DFT results

Formula  Space group  System  Method  Computed band gap Eg [eV]  lab value
TiSi2C3  P3m1  +1.5% biaxial strain in the (0001) plane  HSE06  2.19  -
BeWO₄  F-43m  -  PBE  4.53  -
zinc-blende AlAs  F-43m  +2% biaxial strain in the (111) plane  PBE  1.32  unstrained AlAs (F-43m): band gap 2.16 eV (298 K)
KBiS₂  R-3m  on the lattice of TlBiS2  HSE06@PBE  2.12  KBiS2 (R-3m): optical gap 1.55 eV (at room temperature, by diffuse reflectance, on a powder)
CaBGeH  P3m1  -  r²SCAN  0.88  -
GaAl₂N₃  P3m1  -2% biaxial strain in the (0001) plane  HSE06  4.16  GaAl2N3 (alloy, P63mc): band gap 4.87 eV (film, optical transmittance and reflectance)
T2-MgAl₂C₂  P-3m1  at 4 GPa  HSE06@PBE  2.51  -
GaBAs2  R3m  -2.25% biaxial strain in the (0001) plane, other dimensions held  LAK  0.72  -
RbO3Br  R3m  -0.5% biaxial strain in the (0001) plane  HSE06@PBE  5.22  -
HfSiC₂  R3m  -  r²SCAN  1.58  -
cubic BN  -  -1% uniaxial strain along [110]  LDA  4.35  unstrained BN (cubic (zincblende), F-43m): band gap 6.0 eV (indirect)
tetragonal BaO₂  -  at 5 GPa  HSE06@PBE  3.87  -